Calculated properties

AgCuZnSnSe$_{4}$ in C2, I-4 order
functional: DFT-HSE06
calculated band gap E$_{g}$: 0.9 eV
measured: AgCuZnSnSe4 (alloy, I-4): band gap 1.12 eV (film)

BaRh3Ni2 in P6/mmm
functional: PET-OMat-S (machine-learned potential)
stiffness matrix element C44: 61.17 GPa
Poisson's ratio (Hill): 0.323
longitudinal wave speed c$_{L}$ in a polycrystal: 4.545 km/s
transverse sound velocity v$_{t}$ of the polycrystalline aggregate: 2.322 km/s
Debye temperature (elastic): 299.9 K

Pb$_{7}$SSe$_{5}$Te in R3m, -1.5% uniaxial strain along [0001]
functional: GFN1-xTB (tight binding)
volume per atom: 26 Å³ per atom

NaAlW$_{2}$O$_{8}$ (sodium aluminum tungstate) in P$\bar{3}$m1
functional: AM05
volume per atom: 14 Å³ per atom